## trigonal Ga₂InP₃ (space group P3m1, no. 156), -2.25% isotropic strain within the (0001) plane
optB88-vdW results
calculated direct band gap: 0.922 eV

## CsAgO (space group I4/mmm)
HSE06@PBE results
calculated direct band gap: 2.945 eV

## cubic Al₃GaN₄ (space group Pm-3m, no. 221)
PBEsol results
calculated direct band gap: 1.961 eV
experimental value: Al0.75Ga0.25N (alloy, wurtzite, P63mc): band gap = 5.25 eV (film, 300 K, deep-UV photoluminescence)

## trigonal GeSc₄Te₇ (space group P-3m1, no. 164)
LDA results
calculated direct band gap: 0.878 eV

## rhombohedral ScGa₂AlO₆ (space group R3, no. 146)
GW (G0W0 from PBEsol) results
calculated direct band gap: 6.154 eV

## tetragonal MgZnO₂ (space group P4/mmm, no. 123), -3% [110] uniaxial strain
HSE06@PBE results
calculated direct band gap: 4.604 eV
experimental value: MgZnO2 (alloy, P63mc): band gap = 4.5 eV (film)

## rhombohedral BaGeO₃ (space group R32, no. 155), in the unit cell of PbGeO₃
r2SCAN+rVV10 results
calculated direct band gap: 2.443 eV

## orthorhombic GeSiO₄ (space group Fmmm, no. 69)
r2SCAN+rVV10 results
calculated direct band gap: 4.528 eV

## B2PN, sheet, -3% biaxial strain in its plane
PBEsol results
calculated direct band gap: 1.386 eV

## calcite-type ScBO₃
AM05 results
calculated direct band gap: 4.249 eV

## Ba3ZrHf2O9 (space group P4/mmm), on the lattice of Pb3ZrHf2O9
LDA results
calculated direct band gap: 3.467 eV

## monoclinic HgZn₃S₄ (space group Pm, no. 6)
LDA results
calculated direct band gap: 0.934 eV

## Sr2SnTiO6 (space group P4/mmm)
PBEsol results
calculated direct band gap: 2.356 eV

## cubic ScYAl₂O₆ (space group Fm-3m, no. 225)
PW91 results
calculated direct band gap: 1.775 eV

## wurtzite SiGe
GFN1-xTB (tight binding) results
calculated direct band gap: 1.043 eV

## NaCl-type CsI
r2SCAN results
calculated direct band gap: 4.472 eV
experimental value: CsI (Pm-3m): band gap = 6.0 eV

## monoclinic Hf₂GeSiO₈ (space group Pm, no. 6)
HSE06@PBE results
calculated direct band gap: 4.469 eV

## tetragonal PtZnO₂ (space group P4/nmm, no. 129), -2.25% isotropic strain within the (001) plane
rev-vdW-DF2 results
calculated direct band gap: 0.968 eV

## tetragonal Au₂GaAlS₄ (space group I-4, no. 82), under 3 GPa pressure
HSE06@PBE results
calculated direct band gap: 1.337 eV

## cubic RbSrLaTeO₆ (space group F-43m, no. 216), -0.8% isotropic strain within the (111) plane
PBE results
remark: doubtful: the cells may differ in a second way, such as a distortion that only some of them made, so their differences needn't come from the stated change
calculated direct band gap: 3.010 eV

## orthorhombic Ba₂YInSe₅ (space group Cmc2₁, no. 36)
PBE0@PBE results
calculated direct band gap: 2.699 eV
experimental value: band gap = 2.31 eV (powder, diffuse reflectance)

## HfZr2GeO8 (space group Amm2), at 6 GPa
PBE0@PBE results
calculated direct band gap: 5.151 eV

## tetragonal Cd₂ZnTe₃ (space group I-4m2, no. 119), -1% isotropic strain within the (001) plane
mBJ results
calculated direct band gap: 1.807 eV

## monoclinic In₃Ga₂Al₃P₈ (space group Cm, no. 8)
PBEsol results
calculated direct band gap: 1.368 eV

## orthorhombic As₄S₄TeSe (space group Imm2, no. 44), +1.5% [100] uniaxial strain
LDA results
calculated direct band gap: 1.518 eV

## tetragonal GeS₂ (space group I-42d, no. 122), in the unit cell of SiS₂
HSE06@PBE results
calculated direct band gap: 3.275 eV

## K5LiSe3 (space group P-62m), at 3 GPa
r2SCANh results
calculated direct band gap: 2.509 eV

## WMoSe3Te, sheet
GLLB-SC results
calculated direct band gap: 1.939 eV

## orthorhombic Sc₃AlN₄ (space group Cmmm, no. 65)
GW (G0W0 from PBE) results
calculated direct band gap: 1.157 eV

## orthorhombic Ba₂ZrTiO₆ (space group Pmm2, no. 25), +1% isotropic strain within the (010) plane
HSE06 results
calculated direct band gap: 4.288 eV

## monoclinic H₄SnN₂F₂ (space group C2/m, no. 12), shear strain of +1.5% between the [001] and [010] directions
HSE06@PBE results
calculated direct band gap: 4.678 eV

## SnSi3O8 (space group Cmmm), +2% biaxial strain in the (001) plane
PBE results
calculated direct band gap: 2.858 eV